Simulation summary

TaWTiN₃ [#8] by DFT (PBE) -> shortest Ta nearest-neighbour distance 2.172 Å, longest Ta–neighbour distance in the first coordination sphere 2.216 Å
RbCuVN2 [P-4m2] by DFT-LDA -> net magnetic moment μ 0.00 μB per atom
Fe₃Sn [#221] by DFT (PBE) -> net magnetic moment μ 1.74 μB per atom [measured: Fe3Sn (P63/mmc): saturation moment per atom 1.7 μB (single crystal, 2 K, SQUID magnetometry)]
CuCdO₂ [#156], at the lattice parameters of CuZnO₂ by DFT-LDA -> DOS near EF (about ±0.2 eV) 0.750 states/eV per atom, mean Fermi velocity ⟨vF⟩ 1.777 10⁵ m/s
berthierite (FeSb2S4) [Pnma], +1.2% biaxial strain in the (001) plane by PET-OMAD-S (machine-learned potential) -> E(ε) − E(0) 1.927 meV/atom, mean in-plane stress (negative in compression) 1.301 GPa
D019 YAl3 [P63/mmc], -1.2% biaxial strain in the (0001) plane by DFT-LDA (remark: doubtful) -> E(ε) − E(0) 3.106 meV/atom
Tl3SbTe3 [R3m], +4.5% shear strain between [1-100] and [0001] by PBEsol0 -> theoretical minimum direct band gap 1.637 eV
PtNiSi₂ [#4], +3% biaxial strain in (001), no Poisson relaxation by DFT (PBE) -> DOS near EF (about ±0.4 eV) 0.322 states/eV per atom, mean in-plane stress (negative in compression) 9.854 GPa
ideal β-cristobalite GeO₂ by hybrid DFT (HSE06) -> theoretical energy band gap 5.18 eV [measured: GeO2 (rutile, P42/mnm): band gap 4.68 eV]
CoNi3B2 [Fmm2], -1.5% uniaxial strain along [001] by DFT (PBE) -> lattice parameter a 4.255 Å, cell parameter along the b axis 7.070 Å, lattice constant c 6.937 Å, mass per unit volume 8.169 g/cc, average nearest-neighbor distance 2.116 Å, shortest Co nearest-neighbour distance 2.130 Å
In3AlSb2P2 [Amm2] by DFT (PBE) -> volume 29.6 A^3/atom
α-quartz SiO2 [P3221], -0.8% biaxial strain in the (0001) plane by PW91 -> theoretical energy band gap 6.26 eV [measured: unstrained SiO2 (quartz, P3121): band gap 9.0 eV (approximate)]
hcp Au [#194] by DFT-LDA -> K0 212 GPa [measured: Au (fcc, Fm-3m): bulk modulus 166 GPa]
wurtzite CdTe [P63mc] by DFT (PBE) -> volume 36.4 A^3/atom [measured: CdTe (F-43m): volume 34.01 Å³/atom (diffraction)]
PbMgSe₂ [#156] by PET-MAD-S 1.6+D3(BJ) (machine-learned potential) -> volume 31.8 A^3/atom
FePtNi6 [Fm-3m], +2% biaxial strain in the (111) plane by MACE-MPA-0 (machine-learned potential) -> E(ε) − E(0) 11.67 meV/atom, mean in-plane stress (negative in compression) 7.536 GPa
EuAgBi [P63/mmc], +3% biaxial strain in the (0001) plane by DFT-LDA -> net magnetic moment μ 2.32 μB per atom
ordered AlTe₀.₂₅Se₀.₂₅S₀.₅ [#156], at 3 GPa by PET-OMAD-S+D3(BJ) (machine-learned potential) -> min. optical phonon freq. at Γ (imag. as negative) 30.98 cm^-1
MgZnO2 [P3m1], at 16 GPa by GW (G0W0@PBE) -> theoretical minimum direct band gap 4.106 eV [measured: MgZnO2 (alloy, P63mc): band gap 4.5 eV (film)]
BaSrZr2O6 [P4/mmm] by RPBE -> effective mass of electrons 0.50 m_e
ordered W₀.₅Mo₀.₅O₂ [#187], (0001) in-plane biaxial strain of -3% by MS2 -> theoretical energy band gap 1.09 eV
PtB [#194] by r2SCAN+rVV10 -> volume 11.2 A^3/atom [measured: volume 9.91 Å³/atom (diffraction)]
Ni2GaAl [P4/mmm] by DFT-LDA -> DOS near EF (about ±0.2 eV) 0.398 states/eV per atom, mean Fermi velocity ⟨vF⟩ 7.186 10⁵ m/s
NaAuBr₃ [#12], [001]–[010] shear strain: +1.12% by DFT (PBE) -> E(ε) − E(0) 0.046 meV/atom, shearing stress 0.049 GPa